Within revPBE+D3, spinel-type K2HgC4N4 is found to have a mean atomic volume of 24.9 Å³ per atom. When it is measured, the volume is 23.61 Å³/atom (diffraction).
perovskite KMgF3 (Pm-3m) was studied in revTPSS, where its bulk modulus equals 69 GPa. When KMgF3 (Pm-3m) is measured, the bulk modulus is 75 GPa (cubic perovskite, adiabatic).
Mo3Sb7 (Im-3m, cubic) was studied in DFT-PBE, where its magnetic moment per atom equals 0.00 μB/atom.
LuPd3 (Pm-3m) was studied in rVV10, where its enthalpy of formation equals -0.88 eV atom⁻¹.
Within B3LYP, BaGd2ZnO5 (Pnma) (remark: in its own antiferromagnetic order) is found to have a magnetic moment per atom of 0.00 μB/atom.
Within B3LYP, Al2Mg3Si3O12 (Ia-3d, cubic) is found to have a bulk modulus of 160 GPa. Measurements on it find a bulk modulus of 171 GPa (pyrope, 300 K, synthetic sample, K' refined).
calcite-type FeBO3 was studied in PBE+U, where its site-resolved spin magnetic moment of Fe equals 3.96 μB. In experiments on FeBO3 (R-3c), the ordered moment is 4.7 μB (for Fe, 77 K).
Within r2SCANh, MnCu6La4S10 (P-1, triclinic) is found to have a site-resolved spin magnetic moment of Mn of 4.42 μB.
In2Na2SiS6 (Cc, monoclinic) was studied in BLYP, where its mean atomic volume equals 27.7 Å³ per atom. As measured, it has a volume of 24.43 Å³/atom (293 K, diffraction).
Within revTPSS, AlTaNi2 (Fm-3m, cubic) is found to have an enthalpy of formation of -0.45 eV atom⁻¹.
Fe2P-type Pt2Ge was studied in PET-MAD (a learned potential that was trained on r2SCAN), at its own relaxed structure and not DFT's, where its enthalpy of formation equals -0.36 eV atom⁻¹.
cubic PbCsCl3 (Pm-3m, cubic) (on the r2SCAN+rVV10 structure) was studied in hybrid DFT (HSE06), where its calculated minimum direct band gap equals 2.65 eV.